DFT results

According to PBE+U, CdMnTi2O6 (R3) has a calculated band gap E_g of 2.44 eV.
At the GGA-PBEsol level, Mg3CdZn2O6 (Cm) (biaxial ε_∥ = -1.2%, (001) plane) shows a calculated band gap E_g of 1.50 eV.
At the HSE level, zinc germanium nitride (ZnGeN2) (P3m1) (ε_biax = +2.25% in the (0001) plane, all other strains zero) shows a calculated band gap E_g of 0.27 eV. In the lab, unstrained ZnGeN2 (Pna21) shows a band gap of 3.2 eV.
According to GGA-PBE, LiLa2RuO6 (P21/c) (-1.5% biaxial strain in the (010) plane) has a calculated band gap E_g of 0.36 eV.
At the HSEsol level, Ag4Ga4SSe7 (Pm) shows a calculated band gap E_g of 0.00 eV.
At the GGA-PBEsol level, NaLaSn2O6 (I-42m) (biaxial ε_∥ = +1%, (110) plane) shows a calculated band gap E_g of 1.82 eV.
At the HSEsol level, aluminum tantalate (AlTaO4) (Cmc21) shows a calculated band gap E_g of 4.77 eV.
According to GGA-PBE, Sn3Ge2Si (P3m1) has a calculated band gap E_g of 0.00 eV.
At the HSE06@PBE level, cubic barium zirconate (uniaxial strain ε = +1.5% along [001]) shows a calculated band gap E_g of 4.94 eV. Measurements on BaZrO3 (Pm-3m) find an optical gap of 4.76 eV (assuming an indirect gap, at an unstated temperature, from a Tauc plot of transmission, on a single crystal).
At the WC+SOC level, zinc blende cadmium telluride (biaxial ε_∥ = +1.5%, (001) plane) shows a calculated band gap E_g of 0.18 eV. In experiments on unstrained CdTe (F-43m), the band gap is 1.45 eV (bulk).
According to r²SCAN, half-Heusler ScPdSb has a calculated band gap E_g of 0.34 eV. Experiment gives it a band gap of 0.23 eV.
According to PBE+U, Hf2ZrSiO8 (P2) has a calculated band gap E_g of 3.70 eV.